Compound	Symmetry	Case	measured	Method	Remark	Result
Cs₃Fr₂HBr₄	Cm, monoclinic	-	-	GGA-PBEsol	-	effective mass of electrons 0.60 m_e
Ca₃Sr₃GeO₈	C2/m, monoclinic	ε_biax = +1.5% in the (001) plane	-	r2SCAN+D3(BJ)	-	total energy per atom referenced to zero strain 4.935 meV per atom; average in-plane stress (tensile positive) 3.349 GPa
AlCu₄Sc	F4̄3m, cubic	-	-	HSE12s	-	computed bandgap 0.0 eV
Cd₄ZnS₂Se₃	R3m, rhombohedral	-	-	HSE06	-	computed bandgap 1.5 eV
SnZnCd	P6₃mc, hexagonal	-	-	AM05	-	mean atomic volume 22 Å³/atom
AlGa₂YAs₄	I4̄2m, tetragonal	-	-	HSE06	-	elastic stiffness constant C33 87.84 GPa; elastic stiffness constant C44 23.17 GPa; Poisson's ratio νH in the Hill approximation 0.354; longitudinal sound velocity vl (polycrystalline) 4.500 km/s; S-wave velocity of the polycrystalline material 2.138 km/s; Debye temperature ΘD from the average sound velocity 242.9 K
HfGeO4	I41/a	-	-	GGA-PBEsol	-	ΔHf -2.7 eV/atom
Al₅Co	I4/mcm, tetragonal	-	-	r2SCAN+rVV10	-	ΔHf -0.2 eV/atom
FeGaLa₂O₆	R3̄, rhombohedral	-	-	PET-OMat-S (machine-learned potential)	not the ground state; without LO-TO splitting	highest phonon wavenumber at q = 0 (without LO–TO splitting) 655 1/cm
silicon carbide	C2/m, monoclinic	-1.2% strain applied along the [100] axis	-	GFN1-xTB (tight binding)	-	lowest ω_opt(Γ) (< 0 if imaginary) 206.5 1/cm
Zn₂Hg₂CdTe₅	R3m, rhombohedral	-	-	GGA-PBEsol	-	ΔHf -0.3 eV/atom
Al₃In₃N₂As₄	P3m1, trigonal	-	-	LDA	doubtful: it includes the strain energy of another functional's geometry	ΔHf -0.2 eV/atom
silicon	C2/m, monoclinic	ε_biax = +3% in the (001) plane	unstrained Si (Fd-3m): smallest direct gap 3.4 eV (300 K)	SCC-DFTB (tight binding)	-	computed minimum direct band gap 0.661 eV
B1 magnesium oxide	-	-0.8% strain applied along the [110] axis	unstrained MgO (periclase, Fm-3m): density 3.6 g/cm³ (specific gravity)	r²SCAN	-	ρ 3.621 g cm⁻³; mean distance to the closest neighbouring atom 2.094 angstrom; shortest bond length from O to its first coordination sphere 2.094 angstrom; maximum distance from O to its first-shell neighbors 2.107 angstrom; mean ε_trans 0.138 %
ZnAg₂Au	I4/mmm, tetragonal	-	-	GGA-PBEsol	-	electrical resistivity at 300 K 5 μΩ-cm
Rh2ZnIn	P4/mmm	-1% biaxial strain in the (110) plane	-	HSE06	-	lowest ω_opt(Γ) (< 0 if imaginary) 133.4 1/cm
Al₄Ni₂IrPt	Pmm2, orthorhombic	-	-	r²SCAN	-	EPC constant λ 0.284; mean free path of electrons at 300 K 16.22 nm
Ir₂NbHfCa	I4̄m2, tetragonal	-	-	GGA-PBEsol	-	ΔHf -0.6 eV/atom
Sr2Hg2PAs	P-6m2	-	-	rSCAN	-	density of electronic states g(E) within roughly 0.2 eV on either side of the Fermi level 0.426 states/eV per atom
stannite CdCu₂SiTe₄	I4̄2m, tetragonal	ε_biax = +1% in the (001) plane	-	B3LYP+SOC	-	lowest ω_opt(Γ) (< 0 if imaginary) 48.07 1/cm
NaMgSb	F-43m	-	-	GGA-PBEsol	-	ΔHf -0.4 eV/atom
Ga₂CO	R3̄m, rhombohedral	in the Al₂CO lattice	-	r²SCAN	-	lowest ω_opt(Γ) (< 0 if imaginary) 75.36 1/cm
Al₃PdAg₂Zr₃	P6̄2m, hexagonal	in the Zr₃Rh₂PdAl₃ lattice	-	PBEsol+DMFT	-	largest long-lived d-shell local moment in the paramagnetic state 0.014 μ_B; maximum instantaneous local moment of a d shell 0.754 μ_B; quasiparticle mass renormalisation 1.001
Cu₄Sb	I4/m, tetragonal	-	-	HSE06	-	density of electronic states g(E) within roughly 0.2 eV on either side of the Fermi level 0.234 states/eV per atom
CdSc₂Si₂	P4/mbm, tetragonal	-	-	MS0	-	mean atomic volume 19 Å³/atom
W₇Mo₂	P3̄m1, trigonal	-	-	MACE-MPA-0 (machine-learned potential)	-	elastic stiffness constant C44 154.7 GPa; Poisson's ratio νH in the Hill approximation 0.320; longitudinal sound velocity vl (polycrystalline) 5.646 km/s; S-wave velocity of the polycrystalline material 2.902 km/s; Debye temperature ΘD from the average sound velocity 384.4 K
L12 Rh₃Ta	-	-2.4% strain applied along the [001] axis	unstrained Rh3Ta (Pm-3m): volume 14.38 Å³/atom (diffraction)	HSE06	-	mean atomic volume 14 Å³/atom
VNbSe₅	C2, monoclinic	-	-	PET-OMat-S (machine-learned potential)	doubtful: the cell and its end members may not have kept one structure	enthalpy of mixing ΔH_mix from the C2/c end members Nb₂Se₅ and V₂Se₅ 19.85 meV per atom
Zr₄Se₃S	I4mm, tetragonal	-	-	HSE06	-	computed bandgap 0.0 eV
LuTaS4	P2/c	-	-	HSE06	-	ρ 6.318 g cm⁻³; mean distance to the closest neighbouring atom 2.430 angstrom; lattice parameter a 6.163 angstrom; lattice parameter b 6.600 angstrom; c-axis lattice parameter 6.417 angstrom; ∠(a, c) of the conventional cell 102.9 degrees
Ag₂NaKTe₂	P3̄m1, trigonal	-	-	r2SCANh	-	computed minimum direct band gap 1.445 eV
RuMo	P4/nmm, tetragonal	-	-	r²SCAN	-	density of electronic states g(E) within roughly 0.2 eV on either side of the Fermi level 1.026 states/eV per atom; mean magnitude of the group velocity on the Fermi surface 3.583 10⁵ m/s; direction-averaged Drude plasma frequency 5.736 eV; unscreened plasma energy in the basal plane 6.459 eV; directionally averaged resistivity–mean free path product 7.151 10⁻¹⁶ Ω m²; ρλ perpendicular to the c-axis 5.774 10⁻¹⁶ Ω m²